First-principles data

Compound  Symmetry  Theory  Result  measured
monoclinic BiBrS  C2/m, #12  HSE06  calculated minimum direct band gap 2.53 eV  BiBrS (Pnma): smallest direct gap 2.25 eV (nanostructure, optical absorption)
rhombohedral InRbSb<sub>2</sub>Te<sub>4</sub>  R-3m, #166  r²SCAN+rVV10  heat of formation -0.4 eV atom⁻¹  -